First-principles data

r²SCAN gives ZrTiTa4Mo6 (space group C2/m) (5 GPa) a lattice parameter a of 9.034 Å, a unit-cell parameter b of 6.389 Å, a cell length c of 7.180 Å, a density of 12.15 g/cm³, an average nearest-neighbor distance ⟨dNN⟩ of 2.755 Å and a d_min(Ta–first shell) of 2.749 Å.
PET-MAD-S 1.6 (machine-learned potential) gives AgTlSe2 (space group C2/m) a mean atomic volume of 23 Å³ per atom. When AgTlSe2 (P-31m) is measured, the volume is 28.01 Å³/atom (diffraction).
PBEsol predicts that Ca2Pd2Cd (space group Immm) has an electron-phonon interaction constant lambda of 0.181 and an electron mean free path (EMFP) at 300 K of 18.58 nm.
r2SCAN+D3(BJ)-ATM predicts that Sn2TiS3Se3 (space group P3m1) has a heat of formation of -0.8 eV/atom.